At the PBE level, the (001) surface of ScAlO3 perovskite (Pnma) (5.0 Å film) shows an E_vac − E_VBM of 5.98 eV.
At the rev-vdW-DF2 level, a 2D sheet of 2H-tungsten(IV) sulfide (3L) shows an E_vac − E_VBM of 5.45 eV. As measured, WS2 (R3m) has an ionisation energy of 5.74 eV (film, 1 layer).
At the PBE level, a neutral Pb interstitial in Pb2HfTiO6 (Pmm2) (30-atom cell, from the pure elements) (remark: doubtful: it includes the strain energy of another functional's geometry) shows an E_form of 8.17 eV.
According to LDA, In replacing Zn (site 3 of 3) in ordered Mg0.5Zn0.5O (No. 5) (1 out of 9) (remark: doubtful: it includes the strain energy of another functional's geometry) has a substitution energy E_sub of 1.31 eV.
At the PBE level, a (1 0 0)-oriented Sc2S2Se surface (No. 119) (3.8 Å thin film) shows an electron affinity of 4.48 eV.
At the PBE level, the (11-20) surface of Pt2NiCuAl5 (P3m1) (8.1 Å film) shows an electronic density of states near the Fermi level (within about 0.2 eV) of 0.518 states/eV per atom.
At the SevenNet-l3i5 (machine-learned potential) level, a (10-10)-oriented Ti4Al2CN surface (No. 164) (5.2 Å thin film) shows a surface energy σ of 1.91 J m-2.
According to PBEsol, the Ni-Cu compound Ni2Cu3 (No. 166) has an electronic density of states near the Fermi level (within about 0.4 eV) of 0.864 states/eV per atom and a spin polarization around the Fermi energy of -14.39 %.
According to LDA, P replacing Se (site 5 of 8) in ordered Hf0.25Zr0.25Ti0.5Se2 (No. 156) (12.5% P doping) has an electronic density of states near the Fermi level (within about 0.4 eV) of 0.322 states/eV per atom.
At the PBEsol level, the Au-Ag compound Au2Ag (No. 164) shows a formation energy per atom of -0.03 eV/atom.
According to LDA, a 2D sheet of rhombohedral chromic bromide (2L) has an E_vac − E_VBM of 6.25 eV.
According to PBE, the (001) surface of ReP3 (Pnma) (12.9 Å film) has an avg. NN distance rNN of 2.271 angstrom, a height difference between the highest and lowest nuclei in the film of 12.10 angstrom and a shortest nearest-neighbor distance of 2.171 angstrom.
At the PBEsol level, cadmium metastannate (No. 12) (remark: doubtful) shows a relative permittivity εr (electronic contribution, averaged over directions) of 5.125.
According to PBE, the (11-20) surface of CuPt-ordered GaAlAs2 (R3m) (4.0 Å film) has an electron affinity of 3.55 eV.
According to PBE, the (100) surface of In2AlP2Sb (Imm2) (10.5 Å film) (remark: doubtful: it includes the strain energy of another functional's geometry) has a surface energy σ of 0.48 J m-2.
At the LDA level, ordered TiS1.5Te0.5 (No. 156) shows a formation energy per atom of -1.21 eV/atom.
According to SevenNet-0+D3(BJ) (machine-learned potential), a neutral S vacancy (next to 3 Mo) in WMoS4 (P-6m2) (under +2% of biaxial strain in the (0001) plane, 24-atom cell, from the pure elements) has an E_form of 3.26 eV.
At the SCAN level, a (0 1 0)-oriented Al6P2As3Sb surface (No. 8) (12.1 Å thin film) shows an E_vac − E_VBM of 5.47 eV.
At the HSE06 level, a 2D sheet of GeBi2S2Te2 (No. 160) (layer count 1) (remark: doubtful: the step to a band edge, which was taken from another method's bands, may not hold here) shows a theoretical band gap Eg of 0.30 eV.
According to PBEsol, NaCrSSe (No. 160) has a largest atomic spin magnetic moment of 3.354 μB.
At the PBE level, a neutral Si vacancy defect (next to 2 Mo, 3 Nb and 4 Pd) in niobium molybdenum palladium silicide NbMoPd2Si2 (No. 31) (supercell size: 24 atoms) shows an avg. 1NN radial relaxation around the defect (+ outward, − inward) of -0.066 angstrom and a maximum change in position of a host atom of 0.190 angstrom.
According to PET-OMAD-S (machine-learned potential), a (1 1 0)-oriented cubic gallium monophosphide surface (13.5 Å thin film) has a surface energy σ of 0.88 J m-2. In experiments on the (110) surface of GaP (F-43m), the surface energy is 1.9 J/m² (zinc-blende, (110) face).
According to PW91, a (0 1 0)-oriented barium diselenide surface (No. 15) (12.0 Å thin film) has an E_vac − E_VBM of 4.05 eV.
According to r2SCAN, a (0 0 1)-oriented rocksalt hafnium(III) nitride surface (No. 225) (9.1 Å thin film) has an electronic density of states near the Fermi level (within about 0.2 eV) of 0.438 states/eV per atom.
At the GFN1-xTB (tight binding) level, a neutral Nb vacancy in 1T-NbS2 (P-3m1) (under +1% of biaxial strain in the (0001) plane, 27-atom cell) (remark: doubtful: it relaxed to a cell whose proportions differ from the given one's by over 8%) shows an electronic density of states near the Fermi level (within about 0.4 eV) of 1.079 states/eV per atom.
According to PBE, the cadmium manganese oxide Cd2Mn3O8 (No. 186) has a theoretical largest spacing between adjacent energy levels near the Fermi level of 0.835 eV and a theoretical highest occupied to lowest unoccupied eigenvalue gap of 0.835 eV.
According to PBEsol, ordered In0.25Ga0.5Al0.25As (No. 8) has an average volume per atom of 24.0 Å^3/atom.
According to PBEsol, platinum digermanide (No. 58) has an average volume per atom of 17.4 Å^3/atom. In the lab, PtGe2 (Pnnm) shows a volume of 17.39 Å³/atom (diffraction).
According to optB88-vdW, Mg2Sc (P63/mmc) has an electronic density of states near the Fermi level (within about 0.4 eV) of 1.066 states/eV per atom.
At the PET-OMat-S (machine-learned potential) level, Co4IrPtNi2Si8 (No. 8) shows a shear modulus (VRH average) of 78.04 GPa, a Young's modulus E in the Hill approximation of 204.8 GPa, a highest Γ-point phonon frequency of the simulation cell of 449.2 cm⁻¹ and an energy relative to the composition-weighted average of Co2PtNiSi4 and Co2IrNiSi4 in their Pm forms of 0.750 meV/atom.
At the PBE level, Cs2MnH6 (Fm-3m) shows a highest Γ-point phonon frequency of the simulation cell of 1654 cm⁻¹, a largest atomic spin magnetic moment of 3.525 μB, a ν_VRH of 0.287, a polycrystalline longitudinal elastic wave velocity vl of 2.566 km/s, an isotropic aggregate VS of 1.402 km/s and a θD from the mean sound velocity of 168.2 K.
According to SevenNet-0 (machine-learned potential), a neutral Sb vacancy defect in ordered GaP0.5Sb0.5 (No. 115) (32-atom supercell, elemental reference states) has an E_form of 1.09 eV.